{"formula": "monoclinic In4Se3S", "sg": "C2/m", "xc": "PBEsol+D3", "E_f [eV/atom]": -0.55}
{"formula": "Sc2Sb2SeS2Te3", "case": "nanosheet", "xc": "GGA-PBE", "remark": "doubtful", "electron affinity χ [eV]": 4.60}
{"formula": "monoclinic CuAgCs2O2", "sg": "C2/m", "xc": "GGA-PBE", "min. optical phonon freq. at Γ (imag. as negative) [cm^-1]": 20.83}
{"formula": "orthorhombic Ni3Co3Fe2", "sg": "Pmmm", "xc": "LDA", "net magnetic moment μ [μB per atom]": 1.39}
{"formula": "monoclinic Mo2SiGe", "sg": "P2_1", "xc": "GGA-PBE", "calculated E_gap [eV]": 0.00}
{"formula": "tetragonal MgCaF4", "sg": "P4/mmm", "xc": "HSE03", "calculated largest gap near E_F [eV]": 8.210, "calculated electronic gap between occupied and empty levels [eV]": 8.210}
{"formula": "monoclinic Zn3MgO4(0 1 0) surface", "sg": "Cm", "case": "8.2-Å-thick slab", "xc": "PET-OMAD-S+D3(BJ) (machine-learned potential)", "surface energy γ [J/m^2]": 1.48}
{"formula": "orthorhombic Zn2MgO3(0 1 0) surface", "sg": "Imm2", "case": "4.9-Å-thick slab", "xc": "RPBE+U", "remark": "doubtful: it includes the strain energy of another functional's geometry", "surface energy γ [J/m^2]": 0.82}
{"formula": "cadmoselite (cadmium selenide)", "case": "aluminum at the cadmium position, substitution level 1/18", "lab value": "undoped CdSe (wurtzite, P63mc): band gap = 1.73 eV", "xc": "WC", "calculated largest gap near E_F [eV]": 0.520, "calculated electronic gap between occupied and empty levels [eV]": 0.000}
{"formula": "PtPdSe2S2", "sg": "Pc", "xc": "GGA-PBEsol", "remark": "doubtful: the gap is so narrow that the bands may be crossed or inverted", "calculated E_gap [eV]": 0.12}
{"formula": "tetragonal zirconia", "case": "neutral zirconium vacancy, biaxially strained by -1.2% in the (001) plane, cell of 24 atoms", "lab value": "undoped ZrO2 (tetragonal, P42/nmc): band gap = 5.8 eV", "xc": "GGA-PBEsol", "calculated largest gap near E_F [eV]": 3.219, "calculated electronic gap between occupied and empty levels [eV]": 0.127}
{"formula": "Heusler TiFe2Sn", "sg": "Fm-3m", "case": "(110) surface, 8.4 Å film", "xc": "GGA-PBEsol", "remark": "doubtful", "work function φ [eV]": 4.44}
{"formula": "tetragonal Y2GeMoS8", "sg": "I-4m2", "xc": "GGA-PBEsol", "calculated E_gap [eV]": 0.71}
{"formula": "trigonal GaInP2(11-20) surface", "sg": "P3m1", "case": "4.0-Å-thick slab", "xc": "r²SCAN", "remark": "doubtful: it includes the strain energy of another functional's geometry", "surface energy γ [J/m^2]": 0.57}
{"formula": "r-Al2Ti(0 0 1) surface", "case": "18.2-Å-thick slab", "xc": "PET-OMAD-S (machine-learned potential)", "surface energy γ [J/m^2]": 1.69}
{"formula": "MgRh", "case": "(110) film, about 11 Å thick, with Au for the outermost Rh", "xc": "GGA-PBEsol", "average DOS within approximately ±0.2 eV of the Fermi level [states/eV per atom]": 0.441}
{"formula": "cubic lithium antimonide(1 1 0) surface", "case": "18.5-Å-thick slab", "xc": "optB88-vdW", "remark": "doubtful: it includes the strain energy of another functional's geometry", "surface energy γ [J/m^2]": 0.65}
{"formula": "PdMnGe", "case": "(10-10) thin film, about 10 Å thick, with platinum in place of the outermost palladium", "xc": "r²SCAN", "net magnetic moment μ [μB per atom]": 1.28}
{"formula": "zirconium monosilicide", "case": "(010) thin film, about 10 Å thick, with palladium in place of the outermost zirconium", "xc": "revPBE", "work function φ [eV]": 4.88}
{"formula": "SnHfS2Se2", "case": "neutral hafnium vacancy in a sheet, calculated in a cell of 36 atoms", "xc": "GGA-PBE", "remark": "doubtful", "average DOS within approximately ±0.4 eV of the Fermi level [states/eV per atom]": 0.160}
{"formula": "monoclinic W2ZnCdO8", "sg": "P2", "case": "neutral oxygen vacancy (site 4 of 4), vs. pure elements, 24 atoms/cell", "xc": "GGA-PBEsol", "ΔE_f [eV]": 4.69}
{"formula": "hexagonal Si5C", "sg": "P-6m2", "xc": "GFN1-xTB (tight binding)", "average DOS within approximately ±0.4 eV of the Fermi level [states/eV per atom]": 0.147}
{"formula": "Ga2ScAs3", "sg": "Cm", "xc": "GGA-PBE", "calculated E_gap [eV]": 0.53}
{"formula": "rhombohedral MoSi7C8", "sg": "R3m", "case": "gallium at the silicon position (site 5 of 7), 14.3% Ga substitution", "xc": "WC", "remark": "doubtful: the average over energy may be far from the value at the Fermi level itself, and can even change the other way", "average DOS within approximately ±0.4 eV of the Fermi level [states/eV per atom]": 0.113}
{"formula": "orthorhombic ZrCrO3", "sg": "Pnma", "xc": "r²SCAN", "remark": "not the ground state", "largest atomic spin magnetic moment [μ_B]": 3.677}
{"formula": "orthorhombic strontium zirconate", "sg": "Pnma", "lab value": "volume = 13.79 Å³/atom (diffraction)", "xc": "SevenNet-l3i5 (machine-learned potential)", "mean atomic volume [Å³ per atom]": 14.3}
{"formula": "tetragonal W4Nb(1 1 0) surface", "sg": "I4/mmm", "case": "4.5-Å-thick slab", "xc": "r²SCAN", "avg. NN distance r_NN [angstrom]": 2.591, "film thickness t from the outermost nuclear positions [angstrom]": 2.295, "separation of the closest pair of atoms [angstrom]": 2.557}
{"formula": "tetragonal Cu3Pt2Co3", "sg": "P4mm", "xc": "GGA-PBEsol", "average DOS within approximately ±0.4 eV of the Fermi level [states/eV per atom]": 0.889, "spin polarization near E_F [%]": -51.26, "largest atomic spin magnetic moment [μ_B]": 1.715}
{"formula": "orthorhombic NiPdSi2(0 1 0) surface", "sg": "Pmn2_1", "case": "16.1-Å-thick slab", "xc": "GGA-PBEsol", "surface energy γ [J/m^2]": 1.94}
{"formula": "ZrVN2", "sg": "R-3m", "case": "(10-10) surface, 3.6 Å film", "xc": "GGA-PBEsol", "average DOS within approximately ±0.2 eV of the Fermi level [states/eV per atom]": 0.489}
{"formula": "monoclinic Mg4CdTe5", "sg": "Cm", "xc": "SevenNet-l3i5 (machine-learned potential)", "mean atomic volume [Å³ per atom]": 35.0}
{"formula": "tetragonal Al3CuNiIr(1 1 0) surface", "sg": "P4mm", "case": "8.4-Å-thick slab", "xc": "r²SCAN", "remark": "doubtful: it includes the strain energy of another functional's geometry", "surface energy γ [J/m^2]": 1.68}